Simulation summary

According to PW91, B1 InP has a cell volume per atom of 21 Å³/atom. Measurements on InP (F-43m) find a volume of 25.27 Å³/atom (diffraction).
According to r²SCAN, Hf4 N3 (space group I4/mmm) (-0.5% (001) biaxial strain) has a cell volume per atom of 13 Å³/atom.
According to PBEsol, In (space group Im-3m) has a cell volume per atom of 26 Å³/atom. Measurements on In (I4/mmm) find a volume of 25.49 Å³/atom (diffraction).
At the PBEsol level, B5P3N2 (space group R3m) shows a cell volume per atom of 9 Å³/atom.
According to PBEsol, La1 O3 Ti1 (space group P3m1) has a cell volume per atom of 13 Å³/atom. Experimentally, La1 O3 Ti1 (Pm-3m) has a volume of 12.05 Å³/atom (diffraction).
According to r²SCAN+D3(BJ), HfMoTi (space group Pnma) (at 10 GPa) has a cell volume per atom of 17 Å³/atom.
According to PBEsol, geikielite (MgTiO3) (space group R-3) (at 10 GPa) has a cell volume per atom of 10 Å³/atom. In the lab, MgTiO3 (R-3) at ambient pressure shows a volume of 10.26 Å³/atom (diffraction).
At the PBEsol level, L12 Ni3Pd shows a cell volume per atom of 12 Å³/atom.
According to SevenNet-l3i5+D3(BJ) (machine-learned potential), Ca1 Cl2 (space group Fm-3m) (+1% (001) biaxial strain) has a cell volume per atom of 25 Å³/atom. Measurements on unstrained Ca1 Cl2 (Pnnm) find a volume of 28.09 Å³/atom (diffraction).
At the GFN1-xTB (tight binding) level, InGa3Al2As6 (space group P3m1) (-1% biaxial strain in the (11-20) plane) shows a cell volume per atom of 23 Å³/atom.
At the PBE level, Ga4 N1 P3 (space group Cm) (-1.2% (010) biaxial strain) shows a cell volume per atom of 18 Å³/atom.
According to PBE, Nb3 O8 Ti1 (space group Cmmm) has a cell volume per atom of 12 Å³/atom.